Calculated properties

* Mg4 O12 Ti1 Zr3 (P-1): MACE-MPA-0 (machine-learned potential) atomic volume 11.4 Å³ per atom
* B1 N1 (Fmm2): rev-vdW-DF2 atomic volume 8.9 Å³ per atom; vs measured: B1 N1 (F-43m): volume 5.91 Å³/atom (diffraction)